vdW-DF2 gives V2Cr2Al5 intermetallic (space group Immm) an atomic volume of 14.5 Å^3/atom.

r²SCAN predicts that Ag-site In (InAg) (site 1 of 4) in Ag4Cu3Al intermetallic (space group R3m) (1 in 16) has a substitutional energy of -0.24 eV.

DD-r2SCANH gives a neutral S antisite on the Te site (STe) (next to 3 Bi) in Ge2Bi2STe4 (space group R3m) (36-atom cell) a calculated largest spacing between adjacent energy levels near the Fermi level of 0.786 eV and a calculated E_gap (HOMO-LUMO) of 0.786 eV.

r²SCAN predicts that O-site F (FO) in FrCuO (francium copper oxide) (space group Cmcm) (25% F) (remark: doubtful) has an average of the 2 shortest interatomic distances from the doping site of 1.982 Å and a volume change per atom of 4.014 %.

r²SCAN gives the neutral In vacancy (VIn) (site 1 of 2) in MgIn2HfO6 (magnesium indium hafnium oxide) (space group R3) (40-atom cell) a net spin magnetic moment per cell of 3 μB and a maximum local spin moment of 0.665 μB.

r2SCAN+rVV10 gives NiO (nickel oxide) (space group P42/mmc) an atomic volume of 9.6 Å^3/atom. In experiments on NiO (Fm-3m), the volume is 9.12 Å³/atom (diffraction).

TASK predicts that GaAl3PAs3 (space group Pmm2) has a calculated largest spacing between adjacent energy levels near the Fermi level of 2.312 eV and a calculated E_gap (HOMO-LUMO) of 2.312 eV.

GGA-PBEsol gives a neutral Al-on-As antisite (site 2 of 2) in Al2AsSb (space group Pmm2) (48-atom cell, from the pure elements) (remark: doubtful) a formation enthalpy of 3.17 eV.

HSE predicts that Nb4CrSi3 (niobium chromium silicide) (space group I4/mcm) has an average DOS within approximately ±0.4 eV of the Fermi level of 0.439 states/eV per atom.

N12-SX gives the (0001) surface of Mg3YZn3 (space group P63/m) (11.4 Å film) an electron work function of 3.66 eV.

LDA predicts that MoPt7N16 (molybdenum platinum nitride) (space group P-1) (far pair) (remark: doubtful: the moment doesn't fit the electron count, so bands are partly filled on this k-mesh) has a net spin magnetic moment per cell of 4.378 μB and a maximum local spin moment of 1.723 μB.

PBEsol+SOC predicts that a neutral Mg antisite on the Zn site (MgZn) in Mg2CoZn3 intermetallic (space group R-3m) (24-atom cell) has an average DOS within approximately ±0.4 eV of the Fermi level of 0.472 states/eV per atom.